{"compound": "NiPt3Si8", "space_group": "Pm-3m", "system": "+1.2% biaxial strain in the (110) plane", "method": "r²SCAN", "reflectivity R(λ = 589 nm) [%]": 39.50, "k at 193 nm": 2.103}
{"compound": "tetragonal Co3 Cu1 Pt4", "space_group": "P4/mmm, tetragonal", "method": "LDA+SOC", "net spin moment [μ_B/atom]": 0.8}
{"compound": "tetragonal Al2 Ca1 Ge1 Pd1", "space_group": "I4mm, tetragonal", "method": "SevenNet-0 (machine-learned potential)", "V/N [Å3/atom]": 20}
{"compound": "Ag10Au2In3Sn", "space_group": "Pmmm", "method": "PBEsol", "formation enthalpy [eV/atom]": -0.1}
{"compound": "monoclinic B3 N4 Sc1", "space_group": "Cm, monoclinic", "method": "GFN1-xTB (tight binding)", "V/N [Å3/atom]": 9}
{"compound": "hexagonal tantalum monophosphide", "space_group": "P-6m2, hexagonal", "method": "r²SCAN", "bulk modulus B [GPa]": 211, "measured": "TaP (I41md): bulk modulus = 225 GPa (synchrotron XRD in a diamond anvil cell)"}
{"compound": "hexagonal Mo2 Nb1 S8 Sn1", "space_group": "P-6m2, hexagonal", "method": "r2SCAN+D3(BJ)", "volumetric mass density [g/cc]": 4.726, "mean NN distance [angstrom]": 2.464, "a [angstrom]": 3.314, "unit-cell edge length c [angstrom]": 24.38, "avg. NN distance at the Sn site (6 neighbors) [angstrom]": 2.517}
{"compound": "bcc yttrium", "space_group": "Im-3m, cubic", "system": "at 2 GPa", "method": "PBEsol", "V/N [Å3/atom]": 30, "measured": "Y (P63/mmc) at ambient pressure: volume = 33.79 Å³/atom (diffraction)"}